DFT results

rhombohedral calcium ruthenium tin oxide (CaRu₂SnO₆) [R32, No. 155] | PBE | volume per atom: 11.8 Å^3/atom
cubic Ru-Ni-Al compound RuNiAl₂ [Fm3̄m, No. 225] | PBEsol | volume per atom: 12.5 Å^3/atom
monoclinic In₃TlSb₂Bi₂ [Cm, No. 8] | LDA | volume per atom: 35.7 Å^3/atom
rhombohedral NaSbSeTe [R3m, No. 160] | PBEsol | volume per atom: 28.0 Å^3/atom
cubic Au-Na compound Au₂Na [Fd3̄m, No. 227], under uniaxial strain of -1.5% in the [110] direction | PBE | volume per atom: 20.7 Å^3/atom; vs experiment: unstrained Au2Na (Fd-3m): volume = 20.16 Å³/atom (diffraction)
YLaSi2O7 [C2] | PBE | volume per atom: 14.0 Å^3/atom
rhombohedral hafnium niobium nitride (Hf₃NbN₄) [R3̄m, No. 166] | PBE | volume per atom: 11.4 Å^3/atom
scheelite WSrO₄ [I4₁/a, No. 88], external pressure of 8 GPa | PBEsol | volume per atom: 13.2 Å^3/atom
trigonal Ge₂SiC [P3m1, No. 156] | PBE | volume per atom: 18.3 Å^3/atom
Pb2ZrNbO6 [R3m] | MACE-MPA-0 (machine-learned potential) | volume per atom: 14.8 Å^3/atom
TiV4Si3 [I4/mcm] | PBEsol | volume per atom: 13.1 Å^3/atom
CsPbI3 [I4/mcm], +3.6% uniaxial strain along [100] | AM05 | volume per atom: 49.4 Å^3/atom; vs experiment: unstrained CsPbI3 (Pnma): volume = 47.46 Å³/atom (295 K, diffraction)
VWN2 [R-3m], at 5 GPa | PET-OMAD-S (machine-learned potential) (remark: doubtful: it relaxed to a cell whose proportions differ from the given one's by over 8%) | volume per atom: 9.1 Å^3/atom
hexagonal Cd₃SeTe₂ [P6₃mc, No. 186] | PBE | volume per atom: 34.1 Å^3/atom
SnO2 [P6422] | PBE | volume per atom: 23.3 Å^3/atom; vs experiment: SnO2 (P42/mnm): volume = 11.92 Å³/atom (diffraction)
tetragonal GaCe₂Sb₄As [I4mm, No. 107], -1.2% isotropic strain within the (001) plane | r²SCAN | volume per atom: 24.5 Å^3/atom
trigonal Ge₃Si [P3m1, No. 156], under uniaxial strain of -1.5% in the [0001] direction | Tersoff (force field) | volume per atom: 21.7 Å^3/atom
monoclinic Co-Ag-Cu compound Co₂AgCu₂ [C2/m, No. 12], under uniaxial strain of +1% in the [001] direction | PBEsol | volume per atom: 12.1 Å^3/atom
orthorhombic barium scandium tantalum oxide (Ba₂ScTaO₆) [Pmm2, No. 25] | PBE | volume per atom: 14.4 Å^3/atom
monoclinic sodium copper oxide (Na₄CuO₃) [Cc, No. 9] | MACE-MPA-0 (machine-learned potential) | volume per atom: 14.9 Å^3/atom
Sn7C [P3m1] | r²SCAN | volume per atom: 30.4 Å^3/atom
monoclinic yttrium scandium aluminum nitride (YScAl₂N₄) [P2/m, No. 10] | SevenNet-l3i5 (machine-learned potential) | volume per atom: 10.8 Å^3/atom
orthorhombic SiSe₂ | r²SCAN+D3(BJ) | volume per atom: 28.0 Å^3/atom; vs experiment: volume = 28.28 Å³/atom (diffraction)
tetragonal Y-Rh-Zn compound Y₂RhZn [P4/mmm, No. 123], +3% isotropic strain within the (001) plane | PBEsol | volume per atom: 21.1 Å^3/atom